Calculated properties

Within rMS-RPBEl, CuNi4Pt3 (No. 139) (pressure: 15 GPa) (remark: doubtful) is found to have a magnetization M of 0.45 μB/atom.
Within LDA, AgCr2S4 (No. 227) (parallel spins) is found to have a magnetization M of 0.72 μB/atom.
Within GGA-PBEsol, Zn2SnCuO4 (No. 25) is found to have a magnetization M of 0.12 μB/atom.
As measured, unstrained Fe0.25Pt0.75 (alloy, Fm-3m) has a saturation moment per atom of 0.94 μB (4.2 K, magnetization). L12 Pt3Fe ((001)-plane biaxial strain: +1.6%, cell clamped out of plane) was studied in LDA (remark: not the ground state), where its magnetization M equals 1.04 μB/atom.
MnLi2Cl4 (No. 82) (parallel spins) was studied in DD-r²SCANH, where its magnetization M equals 0.71 μB/atom.
Within HSE, Pt9FeTi2 (No. 123) (remark: not the ground state) is found to have a magnetization M of 0.45 μB/atom.
GaMn4Ge3 (No. 146) was studied in r²SCAN, where its magnetization M equals 1.17 μB/atom.
Within optB86b-vdW, Au2MnSiSe4 (I-42m) is found to have a magnetization M of 0.62 μB/atom.
RhIrMnTa (No. 119) was studied in LDA, where its magnetization M equals 0.00 μB/atom.
AuPd3Cr (No. 15) (FM) was studied in GGA-PBEsol, where its magnetization M equals 0.68 μB/atom.
Within HSE, SnVF5 (Immm) (spins alternating (001) planes) is found to have a magnetization M of 0.00 μB/atom.
RuScCa2O6 (No. 12) was studied in HSE, where its magnetization M equals 0.30 μB/atom.
Within LDA, Ru2CoNi2Al3 (R3m) (+3% uniaxial strain along [1-100]) is found to have a magnetization M of 0.27 μB/atom.
Within HSE, Al2NiCo2Ru (No. 156) (pressure: 7.5 GPa) is found to have a magnetization M of 0.50 μB/atom.
CuMnZrS4 (Imma) was studied in GGA-PBEsol, where its magnetization M equals 0.49 μB/atom.
Within r²SCAN, VRh3As4 (No. 6) is found to have a magnetization M of 0.19 μB/atom.
Within HSE, Pt4UB (No. 191) (biaxially strained by +0.5% in the (11-20) plane) (remark: doubtful: the cells may be in different spin or electronic states, so their differences needn't come from the stated change) is found to have a magnetization M of 0.35 μB/atom.
Pb2CoTeO6 (R-3) (+3.6% uniaxial strain along [0001]) was studied in LDA, where its magnetization M equals 0.30 μB/atom.
CuDyOSe (No. 129) (biaxially strained by -0.75% in the (100) plane) was studied in HSE, where its magnetization M equals 1.25 μB/atom.
Within GGA-PBEsol, ReVSe2Te2 (No. 187) is found to have a magnetization M of 0.14 μB/atom.
Within GGA-PBEsol, Co3Ta (No. 139) is found to have a magnetization M of 0.50 μB/atom.
AlCr3Mn2S8 (No. 166) was studied in HSE, where its magnetization M equals 0.07 μB/atom.
RbTiBr3 (P63/mmc) (-0.8% biaxial strain in the (11-20) plane) was studied in LDA, where its magnetization M equals 0.24 μB/atom.
VSrO3 (No. 11) was studied in HSE, where its magnetization M equals 0.20 μB/atom.
FeNiF6 (R-3) was studied in GGA-PBEsol (remark: doubtful: the cells may be in different spin or electronic states, so their differences needn't come from the stated change), where its magnetization M equals 0.75 μB/atom.
Within r²SCAN, NiCo3Pd3 (No. 42) (fixed Fe3Co3Ni cell) is found to have a magnetization M of 1.03 μB/atom.
Within GGA-PBEsol, AlNi6Fe5 (No. 71) (+1.5% [001] uniaxial strain) is found to have a magnetization M of 1.30 μB/atom.
Within GGA-PBEsol, Ga3Co4Ru (No. 123) (remark: doubtful) is found to have a magnetization M of 0.13 μB/atom.
FeBe5 (No. 216) (+1.5% [001] uniaxial strain) was studied in optB88-vdW+SOC, where its magnetization M equals 0.23 μB/atom.
Ir2FeHf3 (No. 123) was studied in PBEsol+SOC, where its magnetization M equals 0.13 μB/atom.
Ni5Ir2Fe3 (No. 156) (fixed Fe3Co2Ni5 cell) was studied in r²SCAN, where its magnetization M equals 1.17 μB/atom.
Within r²SCAN, Mn2BiF9 (No. 164) is found to have a magnetization M of 0.67 μB/atom.